{"compound": "ε-dititanium nitride", "space_group": "P4₂/mnm", "method": "r2SCAN meta-GGA", "electron-phonon resistivity at 300 K [μΩ cm]": 23}
{"compound": "Pt₂Si (diplatinum silicide)", "space_group": "I4/mmm", "experiment": "Pt2Si (I4/mmm): resistivity = 35.2 μΩ cm (film, 295 K, four-point probe)", "method": "r2SCAN meta-GGA", "electron-phonon resistivity at 300 K [μΩ cm]": 4}
{"compound": "CaLaSi2H2", "space_group": "Amm2", "method": "r2SCAN meta-GGA", "electron-phonon resistivity at 300 K [μΩ cm]": 42}